How well do first-principles methods describe C6H18Cl2N6Pt (P21/c)?

Volume
- lab: 9.57 Å³/atom (120 K, diffraction)
- calculated, r²SCAN+rVV10: 9.16 Å³/atom